wurtzite boron phosphide (P6$_3$mc) (-0.8% uniaxial strain along [11-20]) was studied in DFT (LDA), where its volume equals 11.3 Å³ per atom. Experiment gives unstrained BP (F-43m) a volume of 11.68 Å³/atom (diffraction).

Y3TiB8 (P6/mmm) was studied in PET-OMAD-S (machine-learned potential), where its energy of formation equals -0.70 eV per atom.

Within r²SCAN+D3(BJ)-ATM, CdI$_6$InRb (P312) is found to have a volume of 44.4 Å³ per atom.

cubic double perovskite strontium aluminum niobate was studied in SOGGA, where its volume equals 11.7 Å³ per atom.

Within DFT (r2SCAN), MgLaRhGe2 (I-4m2) is found to have an energy of formation of -0.78 eV per atom.

Pb₃STeSe (C2/m) was studied in vdW-DF-cx (remark: doubtful), where its mean electron mass equals 0.13 electron masses.

Mg$_3$O$_4$Zn (C2/m) (-0.75% biaxial strain in the (100) plane) was studied in DFT (r2SCAN), where its volume equals 9.3 Å³ per atom.

ZrTe2 (R-3m) was studied in r²SCAN+D3(BJ) (remark: without LO-TO splitting), where its top optical phonon equals 215 cm⁻¹.

HfNb$_2$Pt (P4$_2$/mmc) was studied in DFT (LDA), where its energy of formation equals -0.50 eV per atom.

Within rigid-ion Morse (force field), MgO$_2$Zn (I4$_1$/amd) (at 2.5 GPa) is found to have a volume of 9.2 Å³ per atom.

Within MACE-MPA-0 (machine-learned potential), Al$_3$Fe$_4$In$_3$Mn$_2$ (I4/mmm) is found to have an energy of formation of 0.08 eV per atom.

Within PET-OMAD-S+D3(BJ) (machine-learned potential), BF$_2$ (P2$_1$/c) (at 1 GPa) (remark: doubtful: it relaxed to a cell whose proportions differ from the given one's by over 8%) is found to have a lowest optical phonon at the zone centre (negative if imaginary) of 50.86 cm⁻¹.

Within evGW0@r²SCAN, AgCuIn$_2$S$_2$Se$_2$ (P1) is found to have a calculated smallest direct gap of 0.386 eV.

NbO$_4$Ti (Cmmm) was studied in DFT-PBEsol, where its density of states within about 0.2 eV of the Fermi level equals 0.574 states/eV per atom.

Within CHGNet 0.3.0 (machine-learned potential), OTi$_6$ (P$\bar{3}$1m) (+2% uniaxial strain along [11-20], other dimensions held) (remark: without LO-TO splitting) is found to have a top optical phonon of 177 cm⁻¹.

Within DFT (LDA), BaCuSn (P4/nmm) is found to have a density of states within about 0.2 eV of the Fermi level of 0.598 states/eV per atom.

Within hybrid DFT (HSE06), CSi$_2$Sn (Fmm2) (+3.6% biaxial strain in the (001) plane, other dimensions held) is found to have a calculated smallest direct gap of 0.290 eV.

Within PET-OMAD-S (machine-learned potential), CGe$_3$Pb$_3$Sn (P3m1) is found to have a volume of 27.2 Å³ per atom.

Within TPSS, Al$_2$AsIn$_2$NP$_2$ (Pm) (remark: doubtful: it includes the strain energy of another functional's geometry) is found to have an energy of mixing from Al4NP2As and In4NP2As in the Pm structure of -48.94 meV/atom.

Within DFT (r2SCAN), Ti2C (P-3m1) is found to have a density of states within about 0.4 eV of the Fermi level of 0.777 states/eV per atom and a highest zone-centre vibration of the computed cell of 656.4 cm⁻¹.

Within GAM, AgAsO$_3$ (C2/m) is found to have a calculated band gap of 0.75 eV.

Within DFT-PBEsol, Hg$_2$MgTe$_6$Zn$_3$ (P3m1) is found to have a hole mass (harmonic mean over directions) of 0.119 m_e, a shear modulus (Hill average) of 16.60 GPa, a Young's modulus (Hill average) of 44.21 GPa, an elastic constant C11 of 66.30 GPa and an elastic constant C12 of 33.96 GPa.

As$_2$BaCu$_2$Sr (P$\bar{3}$m1) was studied in hybrid DFT (HSE06) (remark: doubtful), where its calculated band gap equals 0.42 eV.

tetradymite (Bi$_2$STe$_2$) (R$\bar{3}$m) (-2% uniaxial strain along [11-20]) was studied in r²SCAN+rVV10, where its lattice constant c equals 30.69 Å, its density equals 7.413 g/cm³, its mean distance to the nearest neighbour equals 3.005 Å, its shortest distance from Te to its first shell of neighbours equals 3.022 Å, its longest distance from Te to its first shell of neighbours equals 3.030 Å and its mean transverse strain equals 0.641 %. As measured, unstrained Bi2STe2 (tetradymite, R-3m) has a = 4.238, c = 29.589 Å and a density of 7.332 g/cm³ (natural mineral).